Computed values

## trigonal Zn₃SeS₂ (space group P3m1, no. 156)
HSE06 hybrid DFT results
ΔEf: -0.93 eV per atom

## PtAg2 (space group P-3m1)
r2SCAN meta-GGA results
ΔEf: -0.06 eV per atom

## cubic La₃CuCl₃ (space group I4₁32, no. 214)
r2SCAN+rVV10 results
ΔEf: -1.65 eV per atom

## Cd3ZnTe4 (space group I-42m)
B3LYP results
ΔEf: -0.66 eV per atom

## tetragonal MgHg₄S₅ (space group I4̄, no. 82)
r2SCAN+rVV10 results
ΔEf: -0.48 eV per atom

## hexagonal SrGa₂ (space group P6/mmm, no. 191)
r2SCAN meta-GGA results
ΔEf: -0.60 eV per atom

## Ho5SiS5 (space group Cm)
r2SCAN meta-GGA results
ΔEf: -2.08 eV per atom

## Na2CdIn (space group Pmma)
r2SCAN meta-GGA results
ΔEf: -0.20 eV per atom

## orthorhombic KPd₅As₃ (space group Cmcm, no. 63)
r2SCAN meta-GGA results
ΔEf: -0.48 eV per atom

## orthorhombic V₂O₅ (space group Pnma, no. 62)
r2SCAN+rVV10 results
ΔEf: -2.50 eV per atom
lab value: V2O5 (Pmmn): formation enthalpy = -373 kcal/mol (298 K)

## monoclinic CaLaFeSnO₆ (space group P2₁, no. 4)
r2SCAN+U results
ΔEf: -2.69 eV per atom

## tetragonal FeGaAl (space group I4mm, no. 107)
r2SCAN meta-GGA results
ΔEf: -0.12 eV per atom

## cubic SrPtSi (space group P2₁3, no. 198)
r2SCAN meta-GGA results
ΔEf: -1.10 eV per atom

## K3NaMo2O8 (space group C2/c)
r2SCAN+rVV10 results
ΔEf: -2.29 eV per atom

## MgZn2S3 (space group Cmc21)
r2SCAN meta-GGA results
ΔEf: -1.20 eV per atom

## orthorhombic HfTi₂P (space group Cmcm, no. 63)
r2SCAN meta-GGA results
ΔEf: -0.94 eV per atom

## B20 CrSi
r2SCAN meta-GGA results
ΔEf: -0.17 eV per atom
lab value: formation enthalpy = -53.3 kJ/mol, or -0.276 eV/atom (298 K, Knudsen effusion mass spectrometry)

## monoclinic HgSnS (space group P2₁/m, no. 11)
HSE06 hybrid DFT results
ΔEf: -0.24 eV per atom

## tetragonal Ag₂MgGeS₄ (space group I4̄, no. 82)
r2SCAN meta-GGA results
ΔEf: -0.65 eV per atom

## cubic Ba₂NiUO₆ (space group Fm3̄m, no. 225)
r2SCAN+U results
ΔEf: -2.94 eV per atom

## orthorhombic Al₂SnO₄ (space group Ama2, no. 40)
r2SCAN meta-GGA results
ΔEf: -2.68 eV per atom

## monoclinic InAl₃N₄ (space group Cm, no. 8)
r2SCANh results
ΔEf: -1.18 eV per atom

## tetragonal Ag₂BeSiTe₄ (space group I4̄, no. 82)
r2SCAN meta-GGA results
ΔEf: -0.20 eV per atom

## Zn4Si2O7(OH)2·H2O (space group Imm2)
r2SCAN meta-GGA results
ΔEf: -1.88 eV per atom
lab value: formation enthalpy = -3865 kJ/mol for Zn4Si2H4O10 (298.15 K, melt solution calorimetry)